Calculated properties

Compound; Space group; experiment; Method; Result
Al7P4Sb2As; P1; -; DFT-PBEsol; atomic volume 23.0 Å³ per atom
chalcopyrite MgSiP2; I-42d; band gap 2.34 eV (chalcopyrite, UV-vis-NIR transmittance); TASK; calculated minimum direct band gap 2.155 eV